Simulation summary

We ran r2SCAN-L on the tantalum titanium carbide Ta₂Ti₄C₃ [P3m1] and found that its DOS within ~0.2 eV of EF is 0.938 states/eV per atom. When intermetallic Au₂TiAl [Fm-3m] is calculated with HSE, the DOS within ~0.2 eV of EF is 0.355 states/eV per atom and the Fermi-surface average of vF is 6.051 10⁵ m/s. When L12 TiIr₃ [Pm-3m] is calculated with LDA, the DOS within ~0.2 eV of EF is 0.650 states/eV per atom and the Fermi-surface average of vF is 5.068 10⁵ m/s. When Hf2ZnGa3 [R-3m] is calculated with WC, the DOS within ~0.2 eV of EF is 0.393 states/eV per atom. When InAl₃N₂As₂ [P3m1] is calculated with GGA-PBEsol, the DOS within ~0.2 eV of EF is 0.085 states/eV per atom, the modulus of rigidity (Hill average) is 37.28 GPa, the VRH-averaged elastic modulus E is 99.26 GPa, the elastic stiffness c11 is 139.8 GPa, the elastic stiffness c12 is 75.35 GPa and the elastic stiffness c13 is 65.98 GPa. When Y4In3GaSe2 [Pm] (+2.4% uniaxial strain along [010]) is calculated with WC, the DOS within ~0.2 eV of EF is 0.244 states/eV per atom. When L12 PtNi3 [Pm-3m] (-2% biaxial strain in the (110) plane) is calculated with r2SCAN+SOC, the DOS within ~0.2 eV of EF is 1.180 states/eV per atom, the highest spin moment of any atom is 0.821 μ_B and the magnitude of the largest atomic orbital magnetic moment is 0.099 μ_B. When ordered PtSi₀.₇₅Ge₀.₂₅ [Pm] is calculated with optB88-vdW, the DOS within ~0.2 eV of EF is 0.254 states/eV per atom. When the hafnium tantalum aluminum carbide HfTaAlC [P-6m2] (on the lattice of TiTaAlC) is calculated with HSEsol, the DOS within ~0.2 eV of EF is 0.225 states/eV per atom. We ran GGA-PBEsol on SrPd₂SiAs [I4mm] and found that its DOS within ~0.2 eV of EF is 0.468 states/eV per atom, its modulus of rigidity (Hill average) is 43.94 GPa, its VRH-averaged elastic modulus E is 115.3 GPa, its elastic stiffness c11 is 170.5 GPa, its elastic stiffness c12 is 46.29 GPa and its elastic stiffness c13 is 82.75 GPa. We ran GGA-PBEsol on intermetallic Ag₃Al₅ [Amm2] and found that its DOS within ~0.2 eV of EF is 0.327 states/eV per atom. When intermetallic Ti₃Rh₅ [P4/mmm] is calculated with BEEF-vdW, the DOS within ~0.2 eV of EF is 0.901 states/eV per atom. We ran LDA on Ni2B [C2/m] and found that its DOS within ~0.2 eV of EF is 0.460 states/eV per atom. We ran LDA on intermetallic NbNi₂Ag [P4/mmm] and found that its DOS within ~0.2 eV of EF is 0.787 states/eV per atom and its Fermi-surface average of vF is 3.692 10⁵ m/s. In the lab, unstrained Fe3Ga (Fm-3m) shows an ordered moment of 2.5 μB (for Fe). When D019 Fe₃Ga (+1.6% uniaxial strain along [0001]) is calculated with HISS, the DOS within ~0.2 eV of EF is 0.401 states/eV per atom, the spin polarization near the Fermi level is -31.38 % and the highest spin moment of any atom is 3.145 μ_B. We ran GGA-PBEsol on LaCu₂GeSi [I4mm] and found that its DOS within ~0.2 eV of EF is 0.283 states/eV per atom, its modulus of rigidity (Hill average) is 66.32 GPa, its VRH-averaged elastic modulus E is 166.3 GPa, its elastic stiffness c11 is 201.0 GPa, its elastic stiffness c12 is 50.74 GPa and its elastic stiffness c13 is 85.08 GPa.